Computed values

[DFT (PBE)] FeNiB2 (Pmn21), (010) surface, 15.2 Å film (remark: doubtful): density of states within about 0.2 eV of the Fermi level = 0.521 states/eV per atom
[MACE-MPA-0 (machine-learned potential)] FeMnNiPt (R3m, rhombohedral), (11-20)-oriented surface, 6.7 Å thick film (remark: not the ground state): surface energy = 2.06 J/m2
[PBE+D3(BJ)] AlB5N3P3 (Cm), neutral B vacancy (site 5 of 5), 36-atom cell: computed gap between filled and empty levels = 0.000 eV
[rVV10] thorium dodecaboride (Fm-3m, cubic), (001)-oriented surface, 11.3 Å thick film: density of states within about 0.2 eV of the Fermi level = 0.288 states/eV per atom
[PBE+D3(BJ)] InS (P-6m2): volume = 26.0 Å³/atom [experimental value: InS (Pnnm): volume = 23.29 Å³/atom (diffraction)]
[DFT (PBEsol)] magnesium antimonide (Pn-3m, cubic): volume = 28.9 Å³/atom [experimental value: Mg3Sb2 (P-3m1): volume = 26.18 Å³/atom (diffraction)]
[PET-OMat-S (machine-learned potential)] InN6Si2YZn2 (P1, triclinic): volume = 12.4 Å³/atom
[DFT (PBEsol)] cesium hexaiodotellurate (Fm-3m, cubic), (111)-oriented surface, 13.4 Å thick film: electron affinity = 4.35 eV
[r2SCAN+D3(BJ)-ATM] ordered Ga1.5Al0.5NP (Cm, monoclinic), neutral interstitial H, pure-element reservoirs, 32-atom supercell (remark: doubtful: it includes the strain energy of another functional's geometry): formation energy = 0.98 eV
[rSCAN] HfO6SnSr2 (I4/m, tetragonal): volume = 13.4 Å³/atom
[DFT (PBEsol)] AsBeNa (P63/mmc, hexagonal): volume = 18.5 Å³/atom [experimental value: volume = 18.85 Å³/atom (diffraction)]
[PET-OMat-S (machine-learned potential)] Ge6SiSn5 (P31m, trigonal): shear modulus (Hill average) = 33.08 GPa, Young's modulus (Hill average) = 81.13 GPa, highest zone-centre vibration of the computed cell = 344.0 cm⁻¹, energy of mixing from SiGe and SnGe in the P63mc structure = 10.61 meV/atom